Formula  Symmetry  Case  expt.  Functional  Remark  Result
InGaO2  Pna21  -  -  rev-vdW-DF2  -  volumetric mass density 5.585 g/cm³; mean nearest-neighbour distance 1.984 Å; a-axis lattice constant 5.436 Å; unit-cell edge length b 8.041 Å; lattice parameter c 5.890 Å; shortest distance between gallium and a neighbouring atom 1.836 Å
TaV2  Fd-3m  on the lattice of ZrV2  -  GGA-PBE  -  electronic density of states at the Fermi level N(EF) 2.018 states/eV per atom
Zr2HfSiO8  #38  lattice parameters set to HfZr2TiO8 values  -  r²SCAN  -  mean nearest-neighbour distance 1.938 Å; mean distance between the silicon site and the 4 closest atoms 1.852 Å
GeSi5C5Sn  R3  -  -  PET-OMAD-S (machine-learned potential)  without LO-TO splitting  ω_max(Γ) 779 cm^-1
ZnMg5O6  #12  sheared by +1.5% between the [001] and [010] axes  -  PBEsol+U  -  E_strain 0.598 meV/atom; shear stress τ 1.370 GPa
ordered Ga0.75In0.25N  #47  -  -  GGA-PBEsol  -  volumetric mass density 7.680 g/cm³; mean nearest-neighbour distance 2.122 Å; a-axis lattice constant 3.055 Å; unit-cell edge length b 4.372 Å; lattice parameter c 6.151 Å; mean distance between the gallium site and the 6 closest atoms 2.154 Å
WNiO4  #13  -0.75% equibiaxial strain in (001)  unstrained WNiO4 (P2/c): ordered moment 2.25 μB (single crystal, for Ni, single-crystal neutron diffraction)  r²SCAN  -  maximum site-projected spin moment 1.659 μ_B; E_strain 1.293 meV/atom; direction-averaged in-plane stress σip (positive for tension) -2.302 GPa
GaLaSrO4  #107  uniaxial strain ∥ [110]: +1%  -  PBE0@PBE  -  computed band gap 5.99 eV
tetragonal SnK2Br6  #128  -  -  PET-OMAD-S (machine-learned potential)  -  energy difference ΔE with respect to the Fm-3m phase -8.99 meV/atom
SnGeS2Se2  -  sheet, uniaxial Δa/a0 = -1%, with a the shortest lattice vector  -  HSE06@PBE  -  E_vac − E_CBM 5.34 eV
NiIrGeSi  #31  -  -  LDA  doubtful: it includes the strain energy of another functional's geometry  ΔEf -0.51 eV atom⁻¹
Sn3PbSeS3  Imma  -  -  r²SCAN  -  ΔEf -0.47 eV atom⁻¹
GaInSc2Se6  #146  -  -  MS2  -  computed band gap 1.26 eV
HfSe3  -  sheet, on the lattice of HfTe3  -  GGA-PBEsol  -  CBM effective mass 0.41 m_0
SnCd2Ag4In  #166  -  -  PET-OMAD-S (machine-learned potential)  -  cell volume per atom 19.2 A^3/atom
Fe4EuSi2  #136  -  -  PBE+U  -  cell volume per atom 14.0 A^3/atom